When Mg3ZnO4 [P3m1] (+2% uniaxial strain along [0001]) is calculated with rigid-ion Morse (force field), the average volume per atom is 12.1 Å³/atom.
When HfZrTi2Ni4Ge4 [Pm] is calculated with hybrid DFT (HSE06), the average volume per atom is 15.6 Å³/atom.
We ran DFT (PBEsol) on tetragonal ZnSc$_{2}$GeN$_{4}$ [No. 82] and found that its average volume per atom is 12.7 Å³/atom.
When orthorhombic K$_{2}$AgSb [No. 63] (-0.75% uniaxial strain along [100]) is calculated with DFT (r2SCAN), the average volume per atom is 34.1 Å³/atom. Measurements on unstrained K2AgSb (C2221) find a volume of 33.97 Å³/atom (diffraction).
When rhombohedral Zr$_{2}$WMo$_{3}$ [No. 166] is calculated with DFT (r2SCAN), the average volume per atom is 18.3 Å³/atom.
We ran PBEsol+U on orthorhombic BeZn$_{3}$S$_{2}$Se$_{2}$ [No. 38] and found that its average volume per atom is 18.8 Å³/atom.
We ran DFT (PBEsol) on monoclinic WO$_{2}$ [No. 14] and found that its average volume per atom is 9.9 Å³/atom. In experiments on it, the volume is 11.09 Å³/atom (diffraction).
When tetragonal BaAg$_{2}$SiSe$_{4}$ [No. 121] (+1% biaxial strain in the (001) plane) is calculated with DFT-LDA, the average volume per atom is 24.6 Å³/atom.
We ran DFT-LDA on monoclinic Ga$_{2}$S$_{2}$Te [No. 9] and found that its average volume per atom is 24.3 Å³/atom.
When orthorhombic PtSnS [No. 29] is calculated with DFT (r2SCAN), the average volume per atom is 19.5 Å³/atom.
We ran DFT (r2SCAN) on monoclinic Au$_{6}$As$_{3}$Te$_{2}$Se [No. 8] and found that its average volume per atom is 22.9 Å³/atom.
When tetragonal Sc$_{4}$AlN$_{5}$ [No. 87] is calculated with DFT (PBEsol), the average volume per atom is 10.7 Å³/atom.